Computed values

Q: What does r²SCAN give for the (10-11) face of rhombohedral intermetallic Sm2Fe4Co13 [R3m]?
A: The adsorption energy of H2O by r2SCAN is -0.15 eV, the adsorption energy of NH3 by r2SCAN is -0.64 eV and the adsorption energy of H2O less that of NH3 by r2SCAN is 0.487 eV.

Q: What does optB86b-vdW give for monoclinic DyBr2Cl [C2/m]?
A: The volume is 33.0 Å³/atom.

Q: What does r²SCAN give for tetragonal intermetallic Nb3Ru4Zn [P4/mmm]?
A: The density is 10.27 g/cm³, the energy above competing phases is 13 meV/atom, the cohesive energy is 6.09 eV/atom and the states at Fermi level is 0.40 per eV per atom.

Q: What does r2SCAN+rVV10 give for the (111) face of orthorhombic Mn5GeSi2 [Cmcm]?
A: The surface energy is 2.00 J/m2.

Q: What does r²SCAN give for rock salt HgO [Fm-3m]?
A: The volume is 14.3 Å³/atom.
Experimentally, HgO (Imm2) has a volume of 16.13 Å³/atom (diffraction).

Task: estimate the r²SCAN result for trigonal intermetallic Ag7Au2 [P-31m].
Answer: shear modulus 29 GPa and Young's modulus 81 GPa

Q: What does r²SCAN give for CaCu5-type SrCu5?
A: The shear modulus is 35 GPa and the Young's modulus is 93 GPa.

Task: estimate the r2SCAN+U result for copper metaborate CuB2O4.
Answer: volume 8.8 Å³/atom
Experiment gives it a volume of 8.82 Å³/atom (diffraction).

Task: estimate the r2SCAN+rVV10 result for Pb31MnSe32 [Pm-3m].
Answer: magnetic moment 0.00 μB/atom

Task: estimate the r²SCAN result for the (010) face of orthorhombic intermetallic Zr2Tc [Cmcm].
Answer: work function 2.82 eV

Task: estimate the r²SCAN result for orthorhombic vanadium manganese boride (VMn2B4) [Immm].
Answer: largest atomic moment 2.28 μB, magnetisation 0.93 T, size of the spin polarisation at Fermi level 20 % and lead of parallel spins over the best other order 60 meV per magnetic atom

Q: What does r2SCAN+rVV10 give for triclinic iridium osmium telluride (Ir2OsTe8) [P-1]?
A: The bulk modulus is 88 GPa.

Q: What does r2SCAN+U give for monoclinic barium strontium copper oxide (BaSr15Cu8O24) [C2]?
A: The magnetic moment is 0.00 μB/atom.

Task: estimate the r2SCANh result for tetragonal Be16SnGe15As32 [P-4].
Answer: volume 19.8 Å³/atom

Q: What does r2SCAN+U give for M'-LuTaO4 [P2/c]?
A: The formation energy is -3.62 eV/atom.

Q: What does band alignment (HSE06, as a correction to r2SCAN+rVV10) give for the (100) face of gamma-Sn3N4 (remark: about 0.6 eV more on a face of like energy)?
A: The barrier for holes from silicon by HSE06 at the most stable face is 0.73 eV.